- Cd$_{4}$MgTe$_{5}$ (I$\bar{4}$), elements: metals: DFT (r2SCAN) lowest energy change on exchanging the positions of two dissimilar atoms 0.00 eV
- mullite-type Al$_{4}$Bi$_{2}$O$_{9}$, Cd dopant on a Bi site: the study of a defect (r²SCAN, against HSE06's band edges, with one trapped carrier's self-interaction removed) mid-gap defect formation energy in the most favourable chemical-potential limit 0.97 eV
- V$_{2}$Cd$_{2}$O$_{7}$ (Fd$\bar{3}$m): DFT (r2SCAN) magnetization M 0.0 Bohr magnetons per atom
- (111)-oriented Ga$_{3}$ZnZr$_{2}$ surface (Cm): DFT (r2SCAN) specific surface energy 1.6 J/m²
- (221)-oriented In$_{2}$CdGd surface (Cmcm): DFT (r2SCAN) specific surface energy 0.8 J/m²
- Cd$_{3}$MgTe$_{4}$ (P$\bar{4}$3m), P at an interstitial site: r²SCAN+rVV10 P–host binding energy for a single guest atom -2.50 eV, change in cell volume induced by one extra phosphorus atom 28.7 Å3, change in total magnetic moment of the cell on adding one P atom 1 μ_B
- GdRhAl (Pnma): DFT (r2SCAN) bulk elastic modulus 110 GPa
- MoWNb$_{3}$ (I4mm): r²SCAN+rVV10 cell volume per atom 17 Å³/atom
- PtSc6S4 (Cmcm): DFT (r2SCAN) ΔE$_{f}$ -1.8 eV atom⁻¹
- GaInAg$_{2}$Te$_{4}$ (I$\bar{4}$): hybrid DFT (HSE06) calculated smallest valence-to-conduction band separation at the same k-point 1.10 eV, calculated band gap in the presence of spin-orbit coupling 0.86 eV, ρ 5.81 g/cm3, formation energy with respect to competing phases 2 meV atom⁻¹; vs experiment: AgGa0.5In0.5Te2 (alloy, I-42d): band gap = 1.16 eV (film, 295 K, optical absorption edge)
- Ru$_{2}$Si$_{3}$ (Pbcn), Li at an interstitial site: DFT (r2SCAN) (remark: may include the filling of a band) Li–host binding energy for a single guest atom -0.73 eV, single-Li insertion potential -0.73 V
- Sc2Ta2C3 (R-3m): DFT (r2SCAN) ΔE$_{f}$ -0.6 eV atom⁻¹
- Nb$_{8}$La$_{3}$O$_{24}$ (Pmm2), neutral missing O atom, μ_O at the O-rich limit: DFT (r2SCAN) formation enthalpy 4.8 eV
- Co$_{6}$Ge$_{2}$B (Amm2): DFT (r2SCAN) ΔE$_{f}$ 0.0 eV atom⁻¹
- Sc$_{7}$CoBr$_{12}$ (R$\bar{3}$): DFT (r2SCAN) shear modulus 18 GPa, Young's modulus E 43 GPa
- Al$_{2}$ZrSi (I4/mmm): DFT (r2SCAN) magnetization M 0.0 Bohr magnetons per atom